In experiments on YTiO3 (Pnma), the volume is 11.47 Å³/atom (127 K, diffraction). SevenNet-l3i5 (machine-learned potential) gives YTiO$_{3}$ [Pm-3m] a volume of 11.8 A^3/atom.
RPBE gives YNi$_{2}$B$_{2}$C [I4/mmm] (remark: doubtful) a density of states within about 0.2 eV of the Fermi energy of 0.522 states/eV per atom.
DFT (PBEsol) predicts that PbHfNSb [P3m1] has a formation energy from the elements of -0.66 eV atom⁻¹.
revPBE gives ScInO$_{3}$ [R32] (+1% biaxial strain in the (0001) plane) a calculated E$_{g}$^dir of 3.060 eV.
HSE06@PBE predicts that Al$_{2}$PAs [P3m1] (-1.5% biaxial strain in the (11-20) plane) has a calculated band gap of 1.99 eV.
DFT (PBE) gives Si$_{2}$GeSn [P3m1] a softest optical mode frequency at q = 0 (negative if unstable) of 57.77 cm-1.
DFT (PBEsol) predicts that NiBi$_{2}$HfO$_{6}$ [R3] (remark: doubtful) has a direction-averaged hole mass m$_{h}$ (harmonic mean) of 3.880 m0.
r2SCAN meta-GGA predicts that Zr2GeSiO8 [Imm2] has a volumetric mass density of 5.303 g cm⁻³, a ⟨d$_{NN}$⟩ of 1.856 Å, an a of 6.448 Å, a unit-cell edge length b of 6.528 Å, a cell length c of 6.117 Å and a mean distance between the zirconium site and the 6 closest atoms of 2.083 Å.